Calculated properties

CoCu3 intermetallic (space group Cmcm), parallel spins by HISS => calculated VBM–CBM gap 0.0 eV
Bi3 Br1 O4 (space group P4/mmm) by LAK => calculated VBM–CBM gap 1.6 eV
monoclinic benzene (C6H6) (space group P21/c), at 3 GPa by HSE06+D3 => calculated VBM–CBM gap 5.0 eV
Nb6V intermetallic (space group R-3), +1.5% biaxial strain parallel to (0001) by PBEsol => calculated VBM–CBM gap 0.0 eV
ordered Nb0.5Ta0.5Ir3 (space group P-6m2) by LAK => calculated VBM–CBM gap 0.0 eV
barium nickel antimonide BaNi2Sb2 (space group I4/mmm) by r2SCAN+SOC => calculated VBM–CBM gap 0.0 eV
InGa4P2As3 (space group Imm2), -4.5% biaxial strain in the (001) plane by LDA => calculated VBM–CBM gap 0.6 eV
Al4 Ga2 In1 N10 Sc3 (space group C2) by DD-RSH-CAM => calculated VBM–CBM gap 4.2 eV
LuF3 (space group Pmmn), on the lattice of LaF3 by PBE0-1/3 => calculated VBM–CBM gap 9.6 eV
InAl4AsPSb3 (space group P1), P1 order with 60% unlike pairs by PBEsol => calculated VBM–CBM gap 0.7 eV
strontium silver sulfide SrAg2S2 (space group I4_1/amd), +0.75% strain applied along the [100] axis by vdW-DF-cx => calculated VBM–CBM gap 2.2 eV
yttrium tungsten oxide Y6WO12 (space group R-3) by PBEsol => calculated VBM–CBM gap 3.0 eV
Mn5CoPd3Pt intermetallic (space group P4mm) by HSE06 => calculated VBM–CBM gap 0.0 eV
lutetium indium aluminum oxide LuInAl2O6 (space group P4/mmm), in the unit cell of LuBiAl2O6 by HSE06 => calculated VBM–CBM gap 0.8 eV
CoSnBi intermetallic (space group R-3m) by rVV10 => calculated VBM–CBM gap 0.0 eV
As2 O1 S2 (space group P4/nmm) by HISS (remark: doubtful: the k-points may have missed a band edge, or a crossing of bands) => calculated VBM–CBM gap 0.2 eV
Cd1 Cu4 Hg1 Sn2 Te8 (space group Amm2), at a pressure of 8 GPa by SOGGA => calculated VBM–CBM gap 0.0 eV
Pb6CdSTe6 (space group R3m), +1% biaxial strain in the (0001) plane by TM => calculated VBM–CBM gap 0.7 eV
Ni3N (space group P6322), +1% biaxial strain in the (10-10) plane by HISS => calculated VBM–CBM gap 0.0 eV
HgI2 (space group R-3m) by HISS => calculated VBM–CBM gap 2.1 eV [expt.: HgI2 (P42/nmc): band gap 2.13 eV]
PdNi2Cu2In intermetallic (space group P3m1) by HSE06 => calculated VBM–CBM gap 0.0 eV
Ti5Nb intermetallic (space group P6/mmm) by HSE06 => calculated VBM–CBM gap 0.0 eV
rhombohedral CrCl3 (space group R-3) by HSEsol => calculated VBM–CBM gap 3.8 eV [expt.: optical gap 1.76 eV (single crystal, low-temperature absorbance)]
Cu4 La4 O4 S1 Se3 (space group P4mm), +1.6% strain applied along the [110] axis by PBEsol => calculated VBM–CBM gap 1.4 eV